Computed values

optPBE-vdW run on zirconium nickel nitride (Zr3NiN) (Cmcm, no. 63) finished: volume per atom = 16.4 Å³/atom
PBEsol run on Hg3Mn3Se4Te2 (P3m1, no. 156) (remark: not the ground state) finished: volume per atom = 28.5 Å³/atom
SCAN+rVV10 run on ZrNbGa4 (F-43m) finished: volume per atom = 15.9 Å³/atom
PBEsol run on Ga8PAs6Sb (R3m, no. 160) finished: volume per atom = 23.0 Å³/atom
PET-OMAD-S (machine-learned potential) run on Cs2CoS2F (P-3m1, no. 164) finished: volume per atom = 21.0 Å³/atom
HSE06 run on rock-salt tin monotelluride finished: volume per atom = 32.1 Å³/atom; vs measured: volume = 31.55 Å³/atom (diffraction)
HSE06 run on Nb6VZn intermetallic (I4/mmm, no. 139) finished: volume per atom = 16.9 Å³/atom
PET-OMAD-S (machine-learned potential) run on ordered InSb0.75As0.25 (Pm-3m, no. 221) finished: volume per atom = 26.3 Å³/atom